First-principles data

## rhombohedral IrVO₃ in R3c
SevenNet-0 (machine-learned potential) results
remark: not the ground state
volume: 11 Å^3/atom

## rock-salt sodium fluoride in Fm3̄m
RPBE results
volume: 14 Å^3/atom
observed: volume = 12.49 Å³/atom (341 K, diffraction)

## zinc-blende GaN in F-43m
LDA results
VRH shear modulus G: 111.9 GPa
Hill-averaged Young's modulus: 283.4 GPa
E − EWZ: 5.55 meV per atom
Poisson's ratio from the Hill-averaged bulk and shear moduli: 0.266
empirical Vickers hardness estimate: 16.90 GPa
observed: Knoop hardness = 1830 kgf/mm² (zincblende); GaN (F-43m): Young's modulus = 293 GPa (film, Berkovich nanoindentation); GaN (P63mc): shear modulus = 120 GPa (isotropic average), Poisson's ratio = 0.23 (biaxial strain, survey of literature data, x-ray lattice strain)

## trigonal lanthanum yttrium oxide (LaYO₃) in P3m1, -1.5% biaxial strain in the (10-10) plane
HSE06@PBE results
calculated minimum direct band gap: 6.192 eV

## tetragonal LiMg₆MnO₈ in P4/mmm, +2% biaxial strain in the (100) plane, other dimensions held
PBEsol results
remark: doubtful: the average over energy may be far from the value at the Fermi level itself, and can even change the other way
DOS spin polarization near EF: 62.83 %

## monoclinic Hf₂ZrSiO₈ in P2
PET-OMat-S (machine-learned potential) results
volume: 13 Å^3/atom

## Ge₄NF₄Cl, atomically thin sheet
SCAN results
remark: doubtful
CBM depth below vacuum: 2.2 eV

## monoclinic MgSn₅O₆ in Cm
MACE-MPA-0 (machine-learned potential) results
formation energy: -1.6 eV per atom

## monoclinic YScN₂ in C2/m
PET-OMat-S (machine-learned potential) results
polycrystalline transverse sound velocity: 4.988 km/s
elastic Debye temperature θD: 694.0 K

## monoclinic TaSnSe₄ in P2/m
r²SCAN results
calculated energy gap: 0.0 eV

## SiPb in P63mc
r²SCAN results
mean density of states in a window of roughly ±0.2 eV centred on EF: 0.046 states/eV per atom

## cubic Ni₄TiGeO₈ in F4̄3m, +2.25% biaxial strain in the (111) plane
PET-OMat-S (machine-learned potential) results
strain-induced change in total energy: 9.406 meV per atom
average in-plane stress (tensile positive): 6.352 GPa

## hexagonal manganese telluride (MnTe) in P6₃/mmc, +1% biaxial strain in the (11-20) plane
WC results
remark: doubtful
mean density of states in a window of roughly ±0.2 eV centred on EF: 0.344 states/eV per atom

## tetragonal ThOs₂Si₂ in I4/mmm, +1.5% uniaxial strain along [001]
TPSS results
calculated energy gap: 0.0 eV

## Ge3SeTe2 in P-3m1
PBE0@PBE results
calculated minimum direct band gap: 1.027 eV

## rhombohedral Sc₂Se₂Te in R3m
PBE+D3(BJ) results
remark: without LO-TO splitting
highest optical phonon frequency at Γ: 279 cm^-1

## tetragonal Pb₃Cd₃S₂Se₄ in P4mm
SCAN results
remark: doubtful: it includes the strain energy of another functional's geometry
formation energy: -0.6 eV per atom

## trigonal NiAl₂ in P3̄m1
r²SCAN results
remark: without LO-TO splitting
highest optical phonon frequency at Γ: 371 cm^-1

## rhombohedral Pd₃Ni₄ in R3̄m, no spin
PBEsol results
lattice parameter a: 2.626 angstrom
lattice constant c: 43.36 angstrom
density: 10.66 g/cm³
mean nearest-neighbour distance: 2.479 angstrom

## tetragonal Fe₆CoNi₅ in P4/mmm, +2% biaxial strain in the (001) plane
PBEsol results
volume: 11 Å^3/atom

## rhombohedral ScGaIn₂O₆ in R3, +1.8% shear strain between [11-20] and [0001]
PBE results
electron effective mass m*: 0.28 m0

## Mo2Ta2S7Se in P3m1, on the lattice of Mo2V2S7Se
PBE+D3(BJ) results
remark: doubtful
mean density of states in a window of roughly ±0.4 eV centred on EF: 0.349 states/eV per atom

## cubic CaPb₃ in Pm3̄m
PBE results
volume: 31 Å^3/atom
observed: volume = 29.25 Å³/atom (diffraction)

## quartz-type aluminum arsenate
PBEsol results
calculated minimum direct band gap: 4.021 eV